First-principles data

layered hexagonal GaN doped with 4.17 cat% B, held flat, pinned to the wurtzite polymorph's (0001) surface mesh, biaxial in-plane strain of +1%, cation disorder from a single Ga46B2N48 SQS
functional: r2SCAN
remark: not checked against measurements
cell parameter a: 3.189 Å
lattice constant c: 5.109 Å

Ca/Zr co-substituted Al0.75Sc0.25N in the layered hexagonal phase, kept flat, with cation-site fractions of 2.08% and 2.08%, respectively, zero external stress, random alloy modelled by one Al34Sc12ZrCaN48 SQS
functional: LDA
remark: not checked against measurements
cell parameter a: 3.397 Å
lattice constant c: 4.237 Å

wurtzite GaN with 12.5% Li and 12.5% P on the cation sublattice, zero external stress, random alloy modelled by one Ga36Li6P6N48 SQS
functional: PBEsol
remark: not checked against measurements
cell parameter a: 3.156 Å
lattice constant c: 5.163 Å

layered hexagonal AlN doped with 41.7 cat% Sc, held flat, zero external stress, random alloy modelled by one Al28Sc20N48 SQS
functional: PBEsol
cell parameter a: 3.469 Å
lattice constant c: 4.293 Å

Cu2Cd Laves phase [P63/mmc]
functional: r2SCAN
unit-cell edge length a: 4.973 Å
lattice parameter c: 8.002 Å
expt.: a = 4.96, c = 7.98 Å (C14)

layered hexagonal (held flat) Al0.75Sc0.25N with Zr on 6.25% of the cation sites and compensating vacancies on 2.08% of the cation sites, stress-free, one quasi-random Al32Sc12Zr3N48 cell
functional: PBEsol
remark: not checked against measurements
cell parameter a: 3.432 Å
lattice constant c: 4.292 Å

YCo2B2 [I4/mmm]
functional: r2SCAN
unit-cell edge length a: 3.5314 Å
lattice parameter c: 9.4233 Å
expt.: a = 3.563, c = 9.33 Å (diffraction)

Li2AgPb [F-43m]
functional: RPBE
unit-cell edge length a: 6.866 Å
expt.: a = 6.678 Å (Li2EX series)

anatase-phase TiO2 with 2 Ga substituted for Ti and 1 O atom removed in a cell of 12 formula units, energetically most favorable arrangement found, stress-free (C2/m), referred to the ideal anatase cell with a ≤ b
functional: PBEsol
remark: not checked against measurements
lattice parameter along the a axis: 3.691 Å
unit-cell edge length b: 3.814 Å
lattice parameter c: 9.816 Å
formula unit volume Vfu: 34.54 Å3
maximum lattice angle deviation from 90°: 1.3 deg

rutile TiO2 codoped with 1 Al_Ti and 1 F_O per 8 f.u., lowest-energy config. found, (001) film, ε_biaxial = +2%, SG Cm, ideal rutile axes a ≤ b
functional: r²SCAN+rVV10
remark: not checked against measurements
lattice parameter along the a axis: 4.662 Å
unit-cell edge length b: 4.662 Å
lattice parameter c: 2.909 Å
formula unit volume Vfu: 31.62 Å3
maximum lattice angle deviation from 90°: 0.9 deg

layered hexagonal AlN doped with 8.33 cat% Gd, held flat, pinned to the wurtzite polymorph's (0001) surface mesh, biaxial in-plane strain of +3%, cation disorder from a single Al44Gd4N48 SQS
functional: LDA
remark: not checked against measurements
cell parameter a: 3.246 Å
lattice constant c: 4.339 Å

wurtzite AlN with Be on 12.5% of the cation sites and Si on 12.5% of the cation sites, stress-free, one quasi-random Al36Be6Si6N48 cell
functional: r2SCAN
remark: not checked against measurements
cell parameter a: 3.057 Å
lattice constant c: 4.907 Å